## BaCuScS3 (Cmcm)
Boltzmann equation in r²SCAN results
r2SCAN BTE coherent share of κ_lat at 300 K: 5.78 %
κL anisotropy (max/min) at 300 K from the r²SCAN phonon BTE: 1.81
smallest principal value of the lattice thermal conductivity tensor at 300 K from the Boltzmann transport equation with r²SCAN: 2.38 W/mK
mean fractional phonon linewidth at T = 300 K from r²SCAN Boltzmann transport calculations: 2.18 %
isotropic average of the lattice thermal conductivity tensor at 300 K (Boltzmann transport, r2SCAN meta-GGA): 3.16 W/mK

## Ca3Al2O6 (R-3), (01-12) surface
r²SCAN results
surface energy: 1.25 J/m^2

## Zr15VO32 (P1)
r²SCAN, with HSE06's ε∞ results
ω_max(Γ) with LO–TO splitting: 820 1/cm

## Cu2ZnSiSeS3 (P1)
HSE06 results
highest zone-centre vibrational wavenumber from HSE06, excluding the LO shift: 497 1/cm
band strength A of the most intense infrared absorption with the HSE06 hybrid functional: 534 km/mol per formula unit
total IR intensity per unit volume (HSE06): 14.32 km/mol per Å³
strongest IR line intensity normalized to the sum of all IR intensities, calculated with HSE06: 24 %
HSE06 frequency of the most intense IR mode: 491 1/cm

## Ca3SnN3 (R-3)
G0W0@r²SCAN (with r²SCAN's spin-orbit coupling added) results
calculated minimum direct band gap (G0W0+SOC): 2.34 eV
calculated G0W0+SOC direct–fundamental gap difference: 0.37 eV

## HgZn4Se5 (R3m)
r²SCAN+rVV10 results
mass density: 6.02 g/cc
E_compound − E_competing phases: 24 meV atom⁻¹
cohesive energy: 2.79 eV/atom

## Ta2CN (P4/mmm)
r²SCAN results
mass density: 14.84 g/cc
E_compound − E_competing phases: 177 meV atom⁻¹
cohesive energy: 7.89 eV/atom
N(EF): 0.36 per eV per atom

## Zr6CI12 (R-3)
r²SCAN results
r2SCAN phonon thermal conductivity in the a direction at 300 K from Boltzmann transport theory: 0.55 W/mK
r2SCAN lattice thermal conductivity κL in the b direction at 300 K from the phonon Boltzmann equation: 0.55 W/mK
c-axis lattice thermal conductivity at 300 K from the Boltzmann transport equation with r2SCAN: 0.37 W/mK
κ-weighted median phonon MFP (r2SCAN, BTE, 300 K): 26.8 nm
κL (avg., isotopically pure, 300 K, r2SCAN-BTE): 0.49 W/mK
4-phonon to total scattering rate ratio for heat-carrying modes (phonon BTE, r2SCAN, 300 K): 15.1 %

## Sc2OSe2 (Pnma)
HSE06 results
calculated direct band gap: 2.11 eV

## Ba2AuTaO6 (P21/m)
r²SCAN results
magnetic moment per atom: 0.00 μB per atom

## AcAs (Fm-3m)
r²SCAN+rVV10 results
formation energy: -1.78 eV/atom

## YBiO3 (R3c)
r²SCANh results
calculated VBM–CBM gap: 4.31 eV
lab value: YBiO3 (defective fluorite-type cubic, Fm-3m): smallest direct gap 3.6 eV (film, spectroscopic ellipsometry and optical transmission)

## magnesium selenite (Pnma)
r²SCAN+rVV10 results
volume: 11.2 Å³ per atom

## ZnIn (P63/mmc)
r²SCAN results
magnetic moment per atom: 0.00 μB per atom

## Magnéli phase V5O9 (P-1)
r²SCAN+U results
compression modulus: 194 GPa

## In3SbTe3 (Cm), (100)-oriented surface
r²SCAN+rVV10 results
remark: may be polar
surface energy: 0.45 J/m^2

## K2Sn2S3 (I213)
HSE06 results
calculated VBM–CBM gap: 1.54 eV

## manganese distannide (I4/mcm)
r²SCAN results
magnetic moment per atom: 0.00 μB per atom

## CuPt-ordered InGaP2 (R3m)
HSE06+D3 results
calculated direct band gap: 1.68 eV
calculated band gap including spin-orbit coupling: 1.64 eV
mass density: 4.61 g/cc
E_compound − E_competing phases: 40 meV atom⁻¹
lab value: band gap 1.8 eV (CuPt-ordered, 298 K, approximate, spontaneously ordered sample), band gap 1.85 eV (CuPt-ordered, 298 K, ordered alloy, smallest gap observed)

## KNa2GdBr6 (R3)
r²SCAN+rVV10 results
frequency of the lowest-lying optic mode at the zone centre: 44 1/cm

## Li2UCl6 (P-31m)
r²SCAN results
volume: 23.6 Å³ per atom

## alpha-As2Te3 (C2/m)
r²SCAN+D4 results
volume: 29.6 Å³ per atom
lab value: volume 28.45 Å³/atom (diffraction)

## MnP-type NiSi (Pnma), (001) surface, no spin
r²SCAN results
surface energy: 1.91 J/m^2

## Hf2TiN (P63/mmc)
r²SCAN results
formation energy: -0.94 eV/atom

## TlICl4 (Fddd)
r²SCAN results
formation energy: -0.60 eV/atom

## yttrium(II) oxide (R-3m)
r²SCAN results
mass density: 4.82 g/cc
E_compound − E_competing phases: 88 meV atom⁻¹
cohesive energy: 6.62 eV/atom
N(EF): 0.18 per eV per atom

## CaMn2SnO6 (P21), temperature: 300
Boltzmann equation in r²SCAN+U results
average phonon linewidth-to-frequency ratio at 300 K from the Boltzmann transport equation with r2SCAN+U: 2.20 %
relative contribution of phonon coherences to the lattice thermal conductivity at 300 K (BTE, r2SCAN+U): 14.00 %

## MgFeCr4O8 (F-43m)
r²SCAN results
remark: the magnetic order is undecided
magnetic moment per atom: 0.14 μB per atom

## SrAg2GeTe4 (I222)
r²SCAN results
minimum Grüneisen parameter of zone-center modes above 50 cm⁻¹: -0.33
mode Grüneisen parameter of the highest-frequency zone-center phonon: 0.33
frequency shift per unit pressure of the highest Gamma-point phonon: 3.03 cm⁻¹ per GPa
highest zone-centre vibrational wavenumber excluding the longitudinal-optical (LO) shift: 225 1/cm
dω/dP of the highest Raman-active mode: 3.03 cm⁻¹ per GPa
hydrostatic bulk modulus: 24 GPa

## BiRuTe (P21/c)
r²SCAN, of the electrons alone, at long wavelengths results
optical anisotropy Δn: 0.421
real part of the refractive index: 4.997

## AlTi4N3 MAX phase
r²SCAN results
λ⟨ω²⟩: 240 meV²
logarithmic average phonon frequency ω_log in r2SCAN, including any spin-orbit correction: 36.3 meV

## Ga4SnSb2Te (I-42m)
r²SCAN+rVV10 results
mass density: 5.50 g/cc
E_compound − E_competing phases: 20 meV atom⁻¹
cohesive energy: 3.13 eV/atom